DFT results

Formula  Symmetry  Case  Functional  Remark  Result  experiment
LiH₂N  Fddd, orthorhombic  -  PBE+D3  -  E − E(I4̄) 0.20 meV atom⁻¹  -
Ta₂HfC₃  I4/mmm, tetragonal  fixed Ta₂NbC₃ cell  PBEsol  -  average nearest-neighbor distance 2.211 Å; average distance from the Hf site to its 6 nearest neighbors 2.232 Å  -
InGaSeTe  Cm, monoclinic  +1.5% (100) biaxial strain  PBE+D3(BJ)  -  a-axis lattice constant 16.59 Å; length of lattice vector b 4.117 Å; unit-cell edge length c 7.067 Å; D_calc 5.418 g/cc; average nearest-neighbor distance 2.630 Å; minimum first-shell distance around Se 2.533 Å  -
WMoCo₆  P6̄m2, hexagonal  under 15 GPa  PBE  -  net magnetization 0.21 μ_B/atom  -
TiSi₃C₄  Cm, monoclinic  -  PBEsol  -  calculated band gap 0.00 eV  -
CaZnO₂  R3m, rhombohedral  -  rigid-ion Morse (force field)  -  lowest optical-branch frequency at the BZ center (negative for an imaginary mode) 72.77 cm-1  -
CdMnS₂  R3̄m, rhombohedral  -  MACE-MPA-0 (machine-learned potential)  -  isotropic shear modulus μ (Hill approximation) 26.23 GPa; polycrystalline Young's modulus (Hill) 70.26 GPa; single-crystal elastic constant C11 109.3 GPa; single-crystal elastic constant C12 53.72 GPa; single-crystal elastic constant C13 55.40 GPa; single-crystal elastic constant C33 108.0 GPa  -
Rb  Im3̄m, cubic  -  RPBE  -  atomic volume 100.7 A^3/atom  volume 88.70 Å³/atom (90 K, diffraction)
InGaAlP₃  Imm2, orthorhombic  +1.5% (001) biaxial strain  LDA  -  reciprocal of the direction-averaged inverse hole effective mass 0.201 m_0  -
Sn₂S₃Se  Ima2, orthorhombic  +2% biaxial strain parallel to (001), zero out-of-plane strain  PBE+D3  -  m_e* 0.40 m_0  -
TiSiO₄  C2, monoclinic  under uniaxial strain of +4.5% in the [001] direction, other dimensions fixed  PBEsol  -  total energy per atom referenced to zero strain 9.642 meV atom⁻¹; applied uniaxial stress (σ > 0 for tension) 4.492 GPa  -
SnGe3Te4  Cm  +2.4% biaxial strain in the (001) plane  PBEsol  -  a-axis lattice constant 7.621 Å; length of lattice vector b 4.321 Å; unit-cell edge length c 13.86 Å; D_calc 6.277 g/cc; average nearest-neighbor distance 2.840 Å; minimum first-shell distance around Ge 2.798 Å  -
In₃GaNAs₃  Pmm2, orthorhombic  -  PBEsol  -  ΔE_f -0.06 eV atom⁻¹  -
RbLaS2  R-3m  +1.6% uniaxial strain along [0001]  PBEsol  without LO-TO splitting  maximum zone-center phonon frequency (no LO-TO splitting) 238 cm-1  -
GaAl₃N₄  P4̄m2, tetragonal  under 15 GPa  MACE-MPA-0+D3(BJ) (machine-learned potential)  -  atomic volume 10.0 A^3/atom  -
Cd₄ZnTe₅  Imm2, orthorhombic  -1.5% (001) biaxial strain  PBE  -  calculated direct gap E_g,dir 0.620 eV  unstrained Cd4ZnTe5 (alloy, F-43m): band gap 1.57 eV (300 K, optical transmission cut-on)